Computed values

According to PBEsol, cupric oxide (CuO) (No. 131) (under biaxial strain of +2.25% in the (110) plane) has a calculated band gap of 0.0 eV.

According to PBEsol, FeRh2S4 (P-1) (on the lattice of FeRh2Se4) has a calculated band gap of 0.0 eV.

According to HSE06, Au₂In₂SbSn (No. 160) has a calculated band gap of 0.0 eV.

According to HSE06, NiRhTe (F-43m) has a calculated band gap of 0.0 eV.

At the LDA level, Hf3ZrNi4Ga2Sb2 (C2) shows a calculated band gap of 0.5 eV.

At the r²SCAN level, PtPdHgIn (Pmmm) (at 4 GPa) shows a calculated band gap of 0.0 eV.

At the PBEsol level, Mo2Ru3IrCo2 (Pmm2) shows a calculated band gap of 0.0 eV.

According to HSE06, Au₂BiK₄P (No. 38) (uniaxially strained by -1% along [100]) has a calculated band gap of 1.5 eV.

At the HSE06 level, Cr4Mg2CAs (P-3m1) shows a calculated band gap of 0.0 eV.

At the HSE06 level, double perovskite Cl₆Cs₂NaYb (remark: doubtful: two programs disagree under PBEsol; 4f levels left out) shows a calculated band gap of 6.8 eV. In experiments on Cl6Cs2NaYb (Fm-3m), the optical gap is 4.12 eV (nanostructure, UV-vis absorption).

According to r²SCAN, CuTa (No. 166) has a calculated band gap of 0.0 eV.

According to HSE06, CoSbV (No. 216) (tetrahedral spin order) (remark: doubtful) has a calculated band gap of 0.4 eV.

At the HSE06 level, LiVTe2 (P63/mmc) shows a calculated band gap of 0.6 eV.

At the PBEsol level, Pb₇Se₃Te₄ (No. 166) (uniaxially strained by -1.6% along [0001]) shows a calculated band gap of 0.4 eV.

According to HSE12s, AsC₄Nb₆P₃Ti₂ (No. 8) has a calculated band gap of 0.0 eV.

At the N12 level, CSi5 (R32) (-1% biaxial strain in the (0001) plane) (remark: doubtful: the gap is so narrow that the bands may be crossed or inverted) shows a calculated band gap of 0.0 eV.